First-principles data

simple cubic antimony, at 2 GPa by PBE+D3(BJ) → V/N 28 Å^3/atom [experimental value: Sb (Pm-3m) at ambient pressure: volume 31.55 Å³/atom (diffraction)]
In6Ga2Se5S3 [Pm] by PBE+D3(BJ) → unit-cell edge length a 6.766 Å, unit cell dimension b 3.896 Å, unit cell dimension c 16.44 Å, calculated density 5.056 g/cm3, average nearest-neighbor distance 2.522 Å, ∠(a, c) of the conventional cell 90.63 deg
Na2Mg2CS [P4mm], +1.5% biaxial strain in the (001) plane, other dimensions held by SevenNet-l3i5 (machine-learned potential) → energy relative to the unstrained structure 1.835 meV atom⁻¹, avg. in-plane stress (+ = tension) 1.037 GPa
AgTlTe [Pnma] by DFT (PBEsol) (remark: doubtful) → hole effective mass m_h* harmonically averaged over directions 0.488 m_0
Bi3GaO6 [R3] by DFT (PBE) (remark: without LO-TO splitting) → highest Γ-point phonon frequency 540 1/cm
TiZrN2 [P-6m2], +3% biaxial strain in the (10-10) plane, other dimensions held by revTPSS → density of states N(E) averaged over approximately E_F ± 0.2 eV 0.305 states/eV per atom, average Fermi velocity 5.034 10⁵ m/s
Ba3SrTe4 [Pm-3m], +1% uniaxial strain along [110] by DFT (PBEsol) → static relative permittivity 13
half-Heusler TiNiSi by TASK → calculated min. direct gap 1.832 eV
VReSTe3 [P3m1], at 2 GPa by PBE+D3(BJ) → density of states N(E) averaged over approximately E_F ± 0.2 eV 0.707 states/eV per atom
InAl2Sb3 [Imm2] by DFT (PBEsol) → V/N 31 Å^3/atom
CrPtS4 [P2/m] by hybrid DFT (HSE06) → largest atomic spin magnetic moment 2.781 μ_B
Hg4S3Se [Pm] by DFT (PBE) → V/N 27 Å^3/atom
MgCdSe2 [R3m], -0.5% biaxial strain in the (10-10) plane by DFT (r2SCAN) → static relative permittivity 8
Ti2W5 [Fmmm], -1% uniaxial strain along [100] by EAM (force field) → V/N 16 Å^3/atom
Co2CrFe3O8 [R-3m], -0.75% biaxial strain in the (0001) plane by rigid-ion Morse (force field) → V/N 10 Å^3/atom
MnCo2 [P-3m1], at 2.5 GPa by DFT (r2SCAN) → density of states N(E) averaged over approximately E_F ± 0.2 eV 1.472 states/eV per atom, average Fermi velocity 3.014 10⁵ m/s